Computed values

Q: What does r2SCAN+D3(BJ) give for C4N5S3 (P-1) (+2% biaxial strain in the (100) plane, other dimensions held)?
A: The DOS within ~0.4 eV of E$_F$ is 0.185 states/eV per atom, the ΔE vs. the undeformed cell is 1.343 meV atom⁻¹ and the average in-plane stress (σ$_{xx}$ + σ$_{yy}$)/2 (tensile > 0) is 0.733 GPa.

Task: estimate the HSE result for ReO3-type WO$_3$ (strained +1.5% in shear between [110] and [001]).
Answer: average distance from each atom to its closest neighbor 1.895 Å, smallest first-neighbour distance of oxygen 1.895 Å and maximum distance from O to its first-shell neighbors 1.895 Å

Q: What does QSGW give for ramsdellite TiO$_2$?
A: The calculated min. direct gap is 5.298 eV.
Experiment gives TiO2 (anatase, I41/amd) a smallest direct gap of 3.98 eV (experiment quoted from earlier work).

Task: estimate the GFN1-xTB (tight binding) result for InGaP2 (R3m) (R3m order with 38% unlike pairs) (remark: doubtful: it includes the strain energy of another functional's geometry).
Answer: total energy minus that of the R3m configuration in which 25% of pairs are unlike -16.49 meV atom⁻¹

Q: What does GGA-PBEsol give for Rb2MgCdF6 (Fm-3m) (+1% biaxial strain in the (001) plane)?
A: The V/N is 15.3 Å³ per atom.

Q: What does DFT-LDA give for Ta$_7$Mo (Pmmm)?
A: The calculated E$_g$ is 0.00 eV.

Task: estimate the r²SCAN result for PbAg$_2$S$_2$ (I4$_1$/amd).
Answer: heat of formation -0.32 eV atom⁻¹

Task: estimate the WC result for Zr$_4$WMn$_5$ (P4/mmm) (lattice parameters set to Ti$_4$WMn$_5$ values).
Answer: DOS within ~0.2 eV of E$_F$ 0.833 states/eV per atom, spin polarisation in the vicinity of the Fermi level -7.43 % and maximum local spin moment 0.265 μ_B

Q: What does vdW-DF3-opt2 give for α-NbO$_2$?
A: The calculated E$_g$ is 0.43 eV.
Measurements on it find a band gap of 0.88 eV.

Q: What does SCAN+rVV10 give for TaCoCu$_4$ (F$\bar{4}$3m)?
A: The DOS within ~0.2 eV of E$_F$ is 0.369 states/eV per atom.

Q: What does r²SCAN give for MnNi$_2$ (C2/m)?
A: The smallest first-neighbour distance of manganese is 2.523 Å and the maximum distance from Mn to its first-shell neighbors is 2.545 Å.

Task: estimate the HSE12s result for PbSn$_4$O$_9$ (C2) (remark: doubtful: the cell is unstable against strain in DFT).
Answer: G$_{VRH}$ 31.93 GPa, aggregate Young's modulus Y (VRH) 85.85 GPa, polycrystalline Poisson's ratio ν (Hill average) 0.344, longitudinal sound velocity v$_l$ (polycrystalline) 4.615 km s⁻¹, transverse sound velocity v$_t$ of the polycrystalline aggregate 2.249 km s⁻¹ and Debye temperature from elastic constants 301.6 K

Task: estimate the PET-OMat-S+D3(BJ) (machine-learned potential) result for Sn2S3Se (P1).
Answer: total-energy difference E − E(ordered P$\bar{1}$) 2.565 meV atom⁻¹

Q: What does r²SCAN give for NbCo3Ge2 (P63/mmc)?
A: The DOS within ~0.4 eV of E$_F$ is 0.539 states/eV per atom, the spin polarisation in the vicinity of the Fermi level is 39.85 % and the maximum local spin moment is 0.634 μ_B.

Q: What does r²SCAN give for Y$_3$Co$_7$Pt$_2$ (R$\bar{3}$m)?
A: The DOS within ~0.4 eV of E$_F$ is 0.852 states/eV per atom, the spin polarisation in the vicinity of the Fermi level is -56.08 % and the maximum local spin moment is 1.719 μ_B.

Task: estimate the PBEsol+DMFT result for Sm$_2$FeGe$_4$ (Amm2).
Answer: largest screened d-shell local moment in the paramagnetic phase 0.595 μ_B, maximum equal-time d-shell moment 1.786 μ_B and quasiparticle mass enhancement 1.345

Task: estimate the r2SCAN-L result for Cr$_5$B$_3$ (I4/mcm).
Answer: V/N 9.0 Å³ per atom
As measured, it has a volume of 9.91 Å³/atom (diffraction).

Task: estimate the optB88-vdW result for In$_4$AlP$_2$Sb$_3$ (C2).
Answer: DOS within ~0.2 eV of E$_F$ 0.400 states/eV per atom

Task: estimate the vdW-DF-C09 result for Al$_2$InGaSe$_2$S$_2$ (P1) (remark: doubtful: it includes the strain energy of another functional's geometry).
Answer: total energy minus that of the Cm configuration in which 0% of pairs are unlike -4.026 meV atom⁻¹

Task: estimate the HSE result for Pb$_2$BeSTe$_2$ (I4/mmm).
Answer: calculated min. direct gap 1.859 eV

Q: What does GGA-PBEsol give for paramontroseite VO$_2$ (Pnma) (+1% [001] uniaxial strain)?
A: The DOS within ~0.4 eV of E$_F$ is 0.512 states/eV per atom, the spin polarisation in the vicinity of the Fermi level is 86.32 %, the maximum local spin moment is 0.773 μ_B, the ΔE vs. the undeformed cell is 0.283 meV atom⁻¹ and the uniaxial normal stress (compression negative) is 0.803 GPa.

Task: estimate the MACE-MPA-0 (machine-learned potential) result for A15 Mo3Pt (Pm-3n) (-1% biaxial strain in the (001) plane).
Answer: ΔE vs. the undeformed cell 4.780 meV atom⁻¹ and average in-plane stress (σ$_{xx}$ + σ$_{yy}$)/2 (tensile > 0) -4.951 GPa

Q: What does r²SCAN give for Ti$_3$Cu$_2$In$_3$ (P$\bar{6}$2m) (+1.6% biaxial strain parallel to (0001))?
A: The magnetization M is 0.12 μB/atom.

Task: estimate the PET-OMat-S (machine-learned potential) result for Cr$_{13}$Sn$_3$ (Pm$\bar{3}$m).
Answer: longitudinal sound velocity v$_l$ (polycrystalline) 5.241 km s⁻¹, transverse sound velocity v$_t$ of the polycrystalline aggregate 3.116 km s⁻¹ and Debye temperature from elastic constants 424.8 K

Q: What does evGW0@PBEsol give for Li$_4$AlGa$_3$O$_8$ (P1)?
A: The calculated E$_g$ is 6.36 eV.

Task: estimate the DFT-LDA result for Hg$_4$ZnSe$_4$Te (Imm2) (remark: doubtful: it includes the strain energy of another functional's geometry).
Answer: heat of formation -0.19 eV atom⁻¹

Q: What does PET-OMAD-S (machine-learned potential) give for post-perovskite MgGeO3 (Cmcm) (-1% biaxial strain in the (001) plane)?
A: The V/N is 9.0 Å³ per atom.
Measurements on unstrained MgGeO3 (C2/c) find a volume of 10.88 Å³/atom (293 K, diffraction).

Task: estimate the DFT-LDA result for UGa3 (Pm-3m).
Answer: magnetization M 0.00 μB/atom

Task: estimate the PBEsol+DMFT result for Mn$_5$C$_3$ (I4/mcm).
Answer: calculated E$_g$ 0.00 eV

Task: estimate the r²SCAN result for MgCdZn$_2$S$_4$ (R3m) (+0.75% biaxial strain parallel to (0001)).
Answer: a 3.967 Å, length of lattice vector c 38.64 Å, density 3.744 g/cm3, average distance from each atom to its closest neighbor 2.381 Å, smallest first-neighbour distance of zinc 2.327 Å and maximum distance from Zn to its first-shell neighbors 2.398 Å

Q: What does RPA@PBEsol give for RuPd$_3$ (Pm$\bar{3}$m) (remark: doubtful: it includes the strain energy of another functional's geometry)?
A: The heat of formation is 0.19 eV atom⁻¹.

Q: What does r²SCAN give for Sc$_2$FeVO$_6$ (R3) (-1.6% biaxial strain parallel to (0001))?
A: The magnetization M is 0.67 μB/atom.